We ran r2SCAN on SmRh [Pm-3m] and found that its resistivity at 300 K is 15 μΩ cm. We ran r2SCAN+rVV10 on HgMg2S3 [Fdd2] and found that its lowest optical vibration at Γ is 28 cm⁻¹ and its highest vibration at Γ, with the longitudinal shift is 408 cm⁻¹. We ran phonons alone in r2SCAN, at 300 K on Mg2Ni3P [R-3m] and found that its mean free path of electrons at 300 K in r2SCAN, with any correction for spin-orbit coupling is 7.3 nm and its phonon-limited resistivity at 300 K in r2SCAN, with any correction for spin-orbit coupling is 16.08 μΩ cm. When NaCuSO4F [C2/c] is calculated with HSE06, on the structure from r2SCAN+U, the electronic permittivity in HSE06 is 2.56. When ZnCu2SiSe3S [Cm] is calculated with AMSET without the carriers' screening of phonons (r2SCAN's bands fitted to HSE06's, with spin-orbit coupling), the mobility of holes at 900 K by AMSET is 13 cm²/(V s), the peak power factor with holes at 900 K by AMSET is 27.1 μW/(cm K²), the Seebeck coefficient with 10¹⁹ holes per cm³ at 900 K by AMSET is 505 μV/K, the peak figure of merit with holes at 900 K for an assumed lattice is 1.07, the mobility of holes at 900 K by AMSET along the second-best axis is 10 cm²/(V s) and the rate at which polar phonons scatter holes in the pure crystal at 900 K is 149.6 per ps. We ran r2SCAN on RuSi2 [Cmce] and found that its density is 6.25 g/cm³, its energy above competing phases is -47 meV/atom and its cohesive energy is 5.78 eV/atom. Experimentally, SrZr0.2Ti0.8O3 (alloy, Pm-3m) has a band gap of 3.19 eV (nanostructure, UV-visible absorption onset). We ran HSE06 on ordered SrZr0.2Ti0.8O3 [R-3m] and found that its calculated band gap with spin-orbit coupling is 3.53 eV. We ran r2SCAN on D019 Ti3In [P63/mmc] and found that its phonon-limited resistivity at 300 K along the best direction in r2SCAN, with any correction for spin-orbit coupling is 44.98 μΩ cm.